## SrCa(CO3)2 (C2/c)
r²SCAN results
cell volume per atom: 12.5 Å3/atom
experiment: SrCa(CO3)2 (Pmc21): volume = 12.24 Å³/atom (diffraction)